{"compound": "bismuth telluride Bi2Te3", "space_group": "R-3m, #166", "system": "2D form, 3L", "method": "rev-vdW-DF2", "electron affinity χ [eV]": 4.65, "lab value": "Bi2Te3 (R-3m): electron affinity 5.2 eV"}
{"compound": "Pb2CdAs2", "space_group": "Cmc21", "system": "(100) surface, 4.5 Å film", "method": "DFT (PBEsol)", "electron affinity χ [eV]": 2.96}
{"compound": "2H-MoTe2", "space_group": "P6_3/mmc, #194", "system": "2D form, thickness 1 layer", "method": "HSE06@PBE", "electron affinity χ [eV]": 3.32, "lab value": "MoTe2 (P63/mmc): electron affinity 4.14 eV (film, 5.6 nm, UPS valence edge combined with the Tauc gap)"}
{"compound": "HfSe3", "system": "sheet", "method": "HSE06 hybrid DFT", "electron affinity χ [eV]": 4.84}
{"compound": "indium gallium arsenide InGa2As3", "space_group": "Cmc2_1, #36", "system": "(110) face, 12.0 Å thick film", "method": "PBE+D3(BJ)", "electron affinity χ [eV]": 3.99}
{"compound": "Ge3Si", "space_group": "P63mc", "system": "(10-10) surface, 10.3 Å film, hydrogen-capped", "method": "DFT (PBEsol)", "electron affinity χ [eV]": 3.69}
{"compound": "yttrium tantalum oxide YTaO4", "space_group": "I-4m2, #119", "system": "(100) face, 6.0 Å thick film", "method": "HSE06@PBE", "electron affinity χ [eV]": 3.25}
{"compound": "tetragonal SrHfO3", "space_group": "I4/mcm", "system": "(100) surface, 11.6 Å film", "method": "DFT (PBE)", "electron affinity χ [eV]": 2.19}
{"compound": "ordered GaTe0.25Se0.25S0.5", "system": "V_S[0] center (site 1 of 2) in a sheet, calculated in a cell of 32 atoms", "method": "DFT (PBEsol)", "remark": "doubtful", "electron affinity χ [eV]": 4.72}
{"compound": "gallium nitride GaN", "system": "(10-10) face, 13.9 Å thick film", "method": "HSE06@PBE", "electron affinity χ [eV]": 3.87, "lab value": "electron affinity 4.06 eV ((10-10) face, scanning tunnelling spectroscopy in vacuum)"}
{"compound": "BiTeI", "space_group": "P3m1, #156", "system": "2D form, 2L", "method": "HSEsol", "remark": "doubtful", "electron affinity χ [eV]": 3.88}
{"compound": "tungsten sulfide WS2", "system": "2D form", "method": "HSE06 hybrid DFT", "electron affinity χ [eV]": 3.63}
{"compound": "AlBN2", "system": "(11-20) film, about 7 Å thick ({110} on the underlying cubic axes), with Sc for the outermost Al", "method": "DFT-LDA", "electron affinity χ [eV]": 1.55}
{"compound": "wurtzite InN", "space_group": "P63mc", "system": "(10-10) surface, 12.4 Å film", "method": "DFT (PBE)", "electron affinity χ [eV]": 4.91, "lab value": "InN (P63mc): electron affinity 5.8 eV (approximate)"}
{"compound": "ordered InTe0.5S0.5", "system": "2D form", "method": "r²SCAN+D3(BJ)", "remark": "doubtful", "electron affinity χ [eV]": 4.07}
{"compound": "GeBiSbS4", "space_group": "R3m, #160", "system": "2D form, 2L", "method": "DFT (PBEsol)", "remark": "doubtful", "electron affinity χ [eV]": 5.10}
{"compound": "indium gallium arsenide In2GaAs3", "space_group": "P3m1, #156", "system": "(11-20) face, 8.4 Å thick film", "method": "PBE+D3(BJ)", "electron affinity χ [eV]": 3.80}
{"compound": "ZnO", "space_group": "P42/mnm", "system": "(100) surface, 8.3 Å film", "method": "HSE06@PBE", "electron affinity χ [eV]": 4.16, "lab value": "ZnO (P63mc): electron affinity 4.2 eV"}
{"compound": "BiPTa2O4S4", "space_group": "Cm, #8", "system": "2D form, thickness 1 layer", "method": "DFT (PBE)", "remark": "doubtful", "electron affinity χ [eV]": 3.95}
{"compound": "scandium aluminum nitride Sc2AlN3", "space_group": "I4/mmm, #139", "system": "(001) face, 6.5 Å thick film", "method": "RPBE", "electron affinity χ [eV]": 1.82}
{"compound": "ordered PtS0.4Se1.6", "space_group": "C2/m, #12", "system": "2D form, 2L", "method": "PBE+D3(BJ)", "electron affinity χ [eV]": 4.60}
{"compound": "ordered InTe0.25Se0.25S0.5", "system": "Te_S[0] center (site 1 of 2) in a sheet, calculated in a cell of 32 atoms", "method": "HSE06@PBE", "remark": "doubtful", "electron affinity χ [eV]": 4.19}
{"compound": "SnSSe", "space_group": "P3m1, #156", "system": "2D form, 2L", "method": "PBE+D3(BJ)", "electron affinity χ [eV]": 5.16}
{"compound": "(11-20)-oriented ordered CdS0.8Se0.2 surface", "space_group": "R3m, #160", "system": "8.3 Å thick film", "method": "DFT (PBEsol)", "electron affinity χ [eV]": 4.34}